Crystal, Symmetry, Case, lab value, Functional, Remark, Result
B1 neptunium monosulfide, -, -, ordered moment = 0.7 μB (for Np), DFT-PBEsol, -, density of states within about 0.2 eV of the Fermi level 2.951 states/eV per atom; mean Fermi velocity 1.154 10⁵ m/s; spin polarisation near the Fermi level 78.69 %; largest spin moment on one atom 3.539 μB
phosphorus, "R-3m, rhombohedral", starting from the R-3m structure, -, rev-vdW-DF2, -, density of states within about 0.2 eV of the Fermi level 0.149 states/eV per atom
zinc germanium nitride, "R-3m, rhombohedral", -, -, rSCAN, -, density of states within about 0.2 eV of the Fermi level 0.126 states/eV per atom
TaPd3Rh5, Imm2, -, -, HSEsol, -, density of states within about 0.2 eV of the Fermi level 0.729 states/eV per atom
TaNbTe, "P4mm, tetragonal", -, -, vdW-DF-cx, -, density of states within about 0.2 eV of the Fermi level 0.752 states/eV per atom
tetragonal CrB, I41/amd, -, -, DFT-r2SCAN, -, density of states within about 0.2 eV of the Fermi level 0.494 states/eV per atom
TiNb2Si2, "P4/mbm, tetragonal", -, -, SCAN+rVV10, -, density of states within about 0.2 eV of the Fermi level 0.258 states/eV per atom
Tl2MoBr5I, "I4mm, tetragonal", -, -, DFT (LDA), -, density of states within about 0.2 eV of the Fermi level 0.580 states/eV per atom; spin polarisation near the Fermi level 99.97 %; largest spin moment on one atom 1.585 μB
Y4Ir3Au, "P4/mmm, tetragonal", at p = 6 GPa, -, DFT (LDA), doubtful, density of states within about 0.2 eV of the Fermi level 0.431 states/eV per atom
Ta7Mo, "P4/mmm, tetragonal", ε_biax = +2% in the (001) plane, -, optPBE-vdW, -, "density of states within about 0.2 eV of the Fermi level 1.308 states/eV per atom; mean in-plane stress, positive in tension 4.309 GPa"
GePb5C2, "Pm, monoclinic", -, -, DFT-HSE06, "doubtful: the k-mesh, or the interpolation on it, may be too coarse", density of states within about 0.2 eV of the Fermi level 0.362 states/eV per atom
NbMoPtAl5, Pmm2, -, -, DFT-PBEsol, -, density of states within about 0.2 eV of the Fermi level 0.430 states/eV per atom; shear modulus (Hill average) 89.75 GPa; Young's modulus (Hill average) 226.1 GPa; Poisson's ratio (Hill average) 0.260; longitudinal speed of sound in a polycrystal 6.239 km/s; transverse speed of sound in a polycrystal 3.556 km/s
Ni3B2, Immm, "+2% uniaxial strain along [001], other dimensions held", -, MS-PBEl, -, density of states within about 0.2 eV of the Fermi level 0.356 states/eV per atom
URuGa, "P-62m, hexagonal", -, -, PBEsol+SOC, -, "density of states within about 0.2 eV of the Fermi level 1.882 states/eV per atom; largest spin moment on one atom 1.101 μB; largest orbital moment on one atom, in size 1.277 μB"
LaZnAl2Ga, "I4mm, tetragonal", constrained to the LaZnAl2Si lattice, -, DFT-r2SCAN, doubtful, density of states within about 0.2 eV of the Fermi level 0.264 states/eV per atom
Fe2PtPd3Ir2, "Pmmm, orthorhombic", constrained to the Fe2PtPd3Ni2 lattice, -, MS-B86bl, -, density of states within about 0.2 eV of the Fermi level 0.886 states/eV per atom; spin polarisation near the Fermi level -0.11 %; largest spin moment on one atom 3.251 μB